Computed values

compound & space group & system & experiment & theory & remark & result \\
\hline
BaSrTi$_2$O$_6$ (BST50) & Amm2 & - & - & DFT (PBE) & - & a-axis length 3.948 angstrom; unit cell dimension b 7.898 angstrom; unit-cell edge length c 8.228 angstrom; theoretical density 5.394 g cm⁻³; average nearest-neighbor distance ⟨d$_{NN}$⟩ 2.068 angstrom \\
In$_4$PAs$_2$Sb & Cm & - & - & DFT (r2SCAN) & - & calculated bandgap energy 0.00 eV \\
ZnMg$_6$S$_7$ & I$\bar{4}$m2 & - & - & DFT (LDA) & - & theoretical density 2.409 g cm⁻³; average nearest-neighbor distance ⟨d$_{NN}$⟩ 2.400 angstrom; a-axis length 3.921 angstrom; unit-cell edge length c 39.06 angstrom; mean Mg-site bond distance (CN = 4) 2.420 angstrom \\
Ge5HfN8 & Pm & - & - & DFT (PBEsol) & - & calculated direct gap E$_g$,dir 1.515 eV \\
ZrTiN2 & R-3m & - & - & DFT (PBEsol) & - & average DOS within approximately ±0.2 eV of the Fermi level 0.405 states/eV per atom \\
L12 Ni$_3$Mn & - & - & - & DFT (PBEsol) & doubtful & average electron speed at the Fermi level 2.225 10⁵ m/s \\
Ti$_3$TaSi$_4$ & Pmmm & - & - & DFT (r2SCAN) & - & average DOS within approximately ±0.2 eV of the Fermi level 0.559 states/eV per atom \\
PtCeSi$_2$ & Cmcm & -1% biaxial strain in the (100) plane & PtCeSi2 (Cmcm): a = 4.288, b = 16.718, c = 4.238 Å (diffraction, on the paper's own axes) & DFT (PBE) & - & a-axis length 4.312 angstrom; unit cell dimension b 16.56 angstrom; unit-cell edge length c 4.203 angstrom; theoretical density 8.662 g cm⁻³; average nearest-neighbor distance ⟨d$_{NN}$⟩ 2.587 angstrom; minimum distance from Si to its nearest neighbors 2.394 angstrom \\